DFT results

PBE0 run on Al4Se3S3 [P1] finished: computed bandgap energy = 3.9 eV
DFT (r2SCAN) run on ordered Ba0.5Sr0.5F [R-3m], (0001) in-plane biaxial strain of +1.5% finished: computed bandgap energy = 0.0 eV
DD-r2SCANH run on LiZrRuAs [F-43m] finished: computed bandgap energy = 1.2 eV
B3PW91 run on Cd2InAl3O8 [R-3m], constrained to the Zn2InAl3O8 lattice finished: computed bandgap energy = 4.4 eV
hybrid DFT (HSE06) run on ordered Sn0.1Ge0.3Si0.6 [Imm2], (100) in-plane biaxial strain of +3% finished: computed bandgap energy = 0.4 eV
PBE0 run on CaAgP [P63/mmc] finished: computed bandgap energy = 1.5 eV
hybrid DFT (HSE06) run on In4PAs2Sb [P-4m2] finished: computed bandgap energy = 0.3 eV
rVV10 run on alpha-SnSe [Pnma], +1.6% uniaxial strain along [100], other dimensions held finished: computed bandgap energy = 0.6 eV [lab value: SnSe (Pnma): band gap = 0.92 eV (single crystal, grown by chemical vapour transport)]
BLYP run on PdPt3Ag [C2/c] finished: computed bandgap energy = 0.0 eV
PBEsol+D3 run on AsNO [P32], constrained to the PNO lattice finished: computed bandgap energy = 2.7 eV
DFT (PBEsol) run on Cd4Hg2S3TeSe2 [Cm] finished: computed bandgap energy = 0.0 eV
hybrid DFT (HSE06) run on TaCo3S4 [P-43m], constrained to the VCo3S4 lattice finished: computed bandgap energy = 0.0 eV
hybrid DFT (HSE06) run on Ti3NbIn2 [P4/mmm], 10 GPa finished: computed bandgap energy = 0.0 eV
TASK run on Ni2SiO4 [Fd-3m], -1.6% biaxial strain in the (110) plane finished: computed bandgap energy = 2.1 eV
revM06 run on Ca2MgSe3 [Immm] finished: computed bandgap energy = 4.8 eV
DFT (r2SCAN) run on Pb3Hf2ZrO9 [P3m1] finished: computed bandgap energy = 3.5 eV
DFT (r2SCAN) run on TaW2Mo [Immm], 4 GPa finished: computed bandgap energy = 0.0 eV
hybrid DFT (HSE06) run on SrLaAuS3 [Cmcm] finished: computed bandgap energy = 2.5 eV
LMBJ run on ZrGeO4 [Cmmm], +1.6% biaxial strain in the (010) plane, other dimensions held finished: computed bandgap energy = 2.9 eV
hybrid DFT (HSE06) run on Cd6S3Se2Te [P-4m2] finished: computed bandgap energy = 1.3 eV
hybrid DFT (HSE06) run on Sc8Si5C [I-4] finished: computed bandgap energy = 0.0 eV
DFT (LDA) run on SnSi2P3 [P1] finished: computed bandgap energy = 0.2 eV
hybrid DFT (HSE06) run on Mg4CdZnS6 [P2/m] finished: computed bandgap energy = 2.5 eV
DFT (LDA) run on CsCl-type RbH finished: computed bandgap energy = 2.1 eV [lab value: RbH (Fm-3m): optical gap = 4.91 eV (at an unstated temperature, by optical transmission)]
TM run on MgYRhCu [F-43m] finished: computed bandgap energy = 0.0 eV
optB88-vdW run on TlGaSSe [R3m] (remark: doubtful: the gap is so narrow that the bands may be crossed or inverted) finished: computed bandgap energy = 0.1 eV
DFT (PBEsol) run on ScTiCu4ZnAl [P4/mmm] finished: computed bandgap energy = 0.0 eV
r2SCAN+D3(BJ)-ATM+SOC run on Hf2TaNbGe2 [Immm] finished: computed bandgap energy = 0.0 eV
DFT (r2SCAN) run on CrAs2 [P-6m2] finished: computed bandgap energy = 0.0 eV
mBEEF run on C11b Cr2Al finished: computed bandgap energy = 0.0 eV
hybrid DFT (HSE06) run on InGaAsSb [Pmm2], -4.5% strain along the [100] axis, no transverse cell relaxation finished: computed bandgap energy = 0.2 eV
HSE03 run on SrLa2Ag [P4mm] finished: computed bandgap energy = 0.0 eV